Simulation summary

formula; symmetry; functional; mean atomic volume [A^3/atom]; experimental value
alpha-ZrSi; Pnma; revPBE+D3; 16.9; volume 17.41 Å³/atom (diffraction)